Computed values

Zn3Mg2Te5 (R3m) by MACE-MPA-0 (machine-learned potential) → formation energy -0.65 eV per atom
TiSiC2 (P3m1) by PBE+D2 → calculated E_gap 1.07 eV
Bi2Hg3 (Pn-3m) by SevenNet-0 (machine-learned potential) → formation energy 0.21 eV per atom
TaVO4 (I-4m2), magnetic moments reversed on every other (101) plane by DFT-r2SCAN (remark: doubtful) → D(E) averaged from about 0.4 eV below to about 0.4 eV above EF 0.235 states/eV per atom
AlInZn2O5 (P63/mmc), +2% (0001) biaxial strain by DFT-PBEsol → calculated E_gap 1.46 eV
Hf3S5Se, sheet by PET-OMAD-S+D3(BJ) (machine-learned potential) → minimum optical phonon frequency ω_min at the Γ point (imaginary modes negative) 47.85 cm⁻¹
Pt4Se7Te (Cm), -2.4% (001) biaxial strain by rev-vdW-DF2 → D(E) averaged from about 0.4 eV below to about 0.4 eV above EF 0.316 states/eV per atom, E_strain 8.607 meV atom⁻¹, mean in-plane normal stress in the tension-positive convention -2.766 GPa
Y2MoN2O2 (P-6m2) by MACE-MPA-0 (machine-learned potential) → minimum optical phonon frequency ω_min at the Γ point (imaginary modes negative) -112.7 cm⁻¹
CaIrO3-type Ga2O3 (Cmcm) by HSE06@PBE → calculated E_gap 3.09 eV; vs experiment: Ga2O3 (monoclinic, C2/m): band gap 4.9 eV
Pb8C7Ge (P3m1), at 4 GPa by DFT-PBE → D(E) averaged from about 0.4 eV below to about 0.4 eV above EF 0.181 states/eV per atom
AlFeBi2O6 (Pmm2), +2% (001) biaxial strain by rev-vdW-DF2 (remark: not the ground state) → distance from bismuth to the furthest atom in its first coordination sphere 2.335 angstrom, ε⊥ (normal to the (001) plane) -2.504 %
rock salt TiN, +3% (110) biaxial strain by DFT-r2SCAN → volume per atom 9.9 Å³ per atom; vs experiment: unstrained TiN (Fm-3m): volume 9.51 Å³/atom (diffraction)
TiSiO4 (F-43m) by revPBE → me* 3.68 m0
SnSiO4 (F-43m) by DFT-PBE → Voigt–Reuss–Hill shear modulus 22.26 GPa, modulus of elasticity (Hill average) 62.34 GPa, elastic modulus C11 118.8 GPa, elastic modulus C12 96.68 GPa, elastic modulus C44 35.46 GPa
AlScO3 (Imma) by MACE-MPA-0 (machine-learned potential) → formation energy -3.34 eV per atom
Bi2O3 (Fd-3m) by r²SCAN+D3(BJ) (remark: doubtful) → cell parameter a 11.19 angstrom
Zr2SiAs (Pmn21) by PET-MAD-S 1.6 (machine-learned potential) → formation energy -0.95 eV per atom
Al2NP (P3m1), -2% (0001) biaxial strain by DFT-r2SCAN → minimum optical phonon frequency ω_min at the Γ point (imaginary modes negative) 159.3 cm⁻¹
NbP (I41md), -2% (001) biaxial strain by PET-MAD-S 1.6 (machine-learned potential) (remark: without LO-TO splitting) → highest-frequency Γ mode without LO–TO splitting 380 cm⁻¹; vs experiment: unstrained NbP (I41md): highest zone-centre phonon 391 cm⁻¹ (single crystal, Raman at room temperature)
LuSBr (Pmmn) by DFT-PBE → me* 0.60 m0
hcp Ir (P63/mmc), at 20 GPa by DFT-r2SCAN (remark: without LO-TO splitting) → highest-frequency Γ mode without LO–TO splitting 228 cm⁻¹
PtCo4Fe3 (Cmmm), -1.2% strain applied along the [001] axis by MACE-MPA-0 (machine-learned potential) → E_strain 0.554 meV atom⁻¹, tension-positive uniaxial stress -1.154 GPa
TiWAl6 (P4/mmm), -1.6% biaxial strain in the (001) plane by DFT-PBE → ε⊥ (normal to the (001) plane) 0.653 %
Al9FeMg3Si5 (P-62m) by DFT-PBE → volume per atom 16.6 Å³ per atom; vs experiment: volume 16.80 Å³/atom (diffraction)